First-principles data

chalcopyrite cadmium tin arsenide by GGA-PBEsol (remark: doubtful) => Voigt–Reuss–Hill shear modulus 23.55 GPa, E_VRH 61.83 GPa, elastic stiffness constant C11 75.91 GPa, elastic stiffness constant C12 44.93 GPa, elastic stiffness constant C13 44.60 GPa, elastic stiffness constant C33 74.61 GPa; vs experiment: Young's modulus 75 GPa
argutite (germania), 3 GPa by GGA-PBEsol => total (electronic + ionic) dielectric constant 13; vs experiment: GeO2 (P42/mnm) at ambient pressure: static permittivity 14.5 (single crystal, in the basal plane, infrared reflectance)
silicon dioxide (SiO2) (space group C2/c, no. 15) by HSE06@PBE => calculated energy gap 7.5 eV; vs experiment: SiO2 (amorphous): band gap 8.9 eV (approximate)
InAl2BN4 (space group Pm, no. 6) by GGA-PBE => average electron effective mass 0.27 m_e
aluminium oxyiodide (AlOI) (space group Pmmn, no. 59) by HSE06@PBE => calculated Eg (direct) 3.074 eV
HfNbV2O8 (space group C2/m, no. 12), cell parameters taken from HfNbIr2O8 by GGA-PBE => average nearest-neighbor distance ⟨dNN⟩ 2.018 Å, mean V-site bond distance (CN = 6) 2.021 Å
ordered In0.25Sc0.75N (space group Cmmm, no. 65) by PET-OMAD-S (machine-learned potential) => mean atomic volume 11 Å^3/atom
In2GaN2As (space group Imm2, no. 44) by GGA-PBE => Voigt–Reuss–Hill shear modulus 45.02 GPa, E_VRH 116.6 GPa, Poisson's ratio (Voigt–Reuss–Hill average) 0.295, Vickers hardness HV from an empirical formula 6.798 GPa, longitudinal wave velocity of the polycrystalline aggregate 5.050 km/s, polycrystalline transverse sound velocity 2.724 km/s
Pa3Sb4 (space group I-43d, no. 220), ε_[110] = +1%, uniaxial by MACE-MPA-0 (machine-learned potential) => strain-induced change in total energy 0.820 meV per atom, σ_uniaxial (tensile > 0) 0.968 GPa
Ti4C3N (space group Pm-3m, no. 221) by GGA-PBEsol => near-Fermi-level density of states (DOS, window half-width ≈ 0.2 eV) 0.221 states/eV per atom
ScB7N8 (space group Cm, no. 8) by PET-OMAD-S+D3(BJ) (machine-learned potential) => Voigt–Reuss–Hill shear modulus 80.21 GPa, E_VRH 204.9 GPa, Poisson's ratio (Voigt–Reuss–Hill average) 0.278
zinc-blende mercuric selenide (space group F-43m, no. 216), biaxially strained by +1.5% in the (001) plane by r²SCAN (remark: without LO-TO splitting) => highest phonon wavenumber at q = 0 (without LO–TO splitting) 116 1/cm; vs experiment: unstrained HgSe (F-43m): highest zone-centre phonon 132 cm⁻¹ (far-infrared reflectivity)
InSbNi2O6 (space group R3), -3% biaxial strain in the (0001) plane, other dimensions held by PBE+U => calculated Eg (direct) 1.413 eV
CdZnPbGeO6 (space group R3, no. 146), cell parameters taken from CdZnSnGeO6 by GGA-PBEsol => calculated energy gap 0.8 eV
KLiNb2O6 (space group R3m, no. 160), R3m atomic arrangement with 70% mixed pairs by SevenNet-l3i5 (machine-learned potential) => formation energy from the elements -2.2 eV per atom
CaCoO2 (space group P4/mmm), -0.8% uniaxial strain along [100] by BLYP+U => density of states at the Fermi level 0.291 states/eV per atom, average Fermi velocity 4.090 10⁵ m/s, near-EF spin polarization -64.46 %, largest on-site spin moment 2.381 Bohr magnetons
RePt9 (space group P-6m2, no. 187), 3 GPa by DFT-LDA => cell length a 2.720 Å, lattice constant c 22.73 Å, mass density 22.14 g/cm^3, average nearest-neighbor distance ⟨dNN⟩ 2.698 Å, minimum first-shell distance around Pt 2.645 Å, longest center-to-vertex distance in the Pt coordination polyhedron 2.800 Å
Sn4C3Ge (space group P3m1), +0.75% biaxial strain in the (11-20) plane by PW91 => near-Fermi-level density of states (DOS, window half-width ≈ 0.2 eV) 0.253 states/eV per atom, strain-induced change in total energy 0.940 meV per atom, average in-plane stress (tensile positive) 1.103 GPa
YLuAl2O6 (space group P-3m1), -3.6% biaxial strain in the (0001) plane by MACE-MPA-0 (machine-learned potential) (remark: without LO-TO splitting) => highest phonon wavenumber at q = 0 (without LO–TO splitting) 774 1/cm
YLuH6O6 (space group P-6, no. 174) by GGA-PBE => average electron effective mass 0.52 m_e
Cd2GeZnS4 (space group Amm2), at 6 GPa by DFT-LDA (remark: doubtful) => near-Fermi-level density of states (DOS, window half-width ≈ 0.2 eV) 0.121 states/eV per atom
BaPO3 (space group P21/c) by GGA-PBEsol => calculated energy gap 5.2 eV
Mn3SeTe2 (space group Imm2, no. 44), cell parameters taken from Zn3SeTe2 by GGA-PBEsol => near-Fermi-level density of states (DOS, window half-width ≈ 0.2 eV) 0.731 states/eV per atom, near-EF spin polarization -38.09 %, largest on-site spin moment 4.101 Bohr magnetons
ordered W0.75Mo0.25S2 (space group P-6m2, no. 187) by GGA-PBE (remark: doubtful: it includes the strain energy of another functional's geometry) => formation energy from the elements -0.9 eV per atom
indium(III) phosphide (InP), biaxially strained by -2% in the (001) plane by WC => calculated Eg (direct) 0.327 eV; vs experiment: unstrained InP (F-43m): band gap 1.41 eV
Co (space group Fm-3m) by r²SCAN => elastic stiffness constant C12 177.2 GPa, elastic stiffness constant C44 172.2 GPa, largest on-site spin moment 1.933 Bohr magnetons, Poisson's ratio (Voigt–Reuss–Hill average) 0.279, longitudinal wave velocity of the polycrystalline aggregate 6.369 km/s, polycrystalline transverse sound velocity 3.527 km/s; vs experiment: C12 160 GPa (298 K), C44 92 GPa (298 K), Poisson's ratio 0.337 (β (fcc), 298 K); Co (P63/mmc): longitudinal speed of sound 5.73 km/s (polycrystal), transverse speed of sound 3000 m/s, or 3 km/s; Co (cubic close-packed (fcc), nanocrystalline, Fm-3m): ordered moment 1.8 μB (film, 21.6 nm, for Co, 300 K, SQUID magnetometry)
wolframite-type scandium tantalate (space group P2/c, no. 13) by r²SCAN => lowest ω_opt(Γ) (< 0 if imaginary) 115.6 1/cm
ordered Sn0.25Si0.75 (space group Cm, no. 8), cell parameters taken from GeSi3 by GGA-PBEsol => near-Fermi-level density of states (DOS, window half-width ≈ 0.4 eV) 0.183 states/eV per atom
Sc2InGaO6 (space group R3, no. 146), biaxially strained by -0.75% in the (0001) plane by DFT-LDA => calculated energy gap 3.8 eV
Cd2SiGeO6 (space group R3) by GGA-PBE (remark: doubtful) => mh* (harmonic average over directions) 2.381 m_e
potassium antimonide (K3Sb) (space group P63/mmc, no. 194), biaxially strained by +2% in the (0001) plane, cell otherwise fixed by GGA-PBEsol (remark: without LO-TO splitting) => highest phonon wavenumber at q = 0 (without LO–TO splitting) 130 1/cm
hafnium monocarbide (HfC) (space group Fm-3m, no. 225), cell parameters taken from TiC by PET-OMat-S (machine-learned potential) (remark: without LO-TO splitting) => highest phonon wavenumber at q = 0 (without LO–TO splitting) 609 1/cm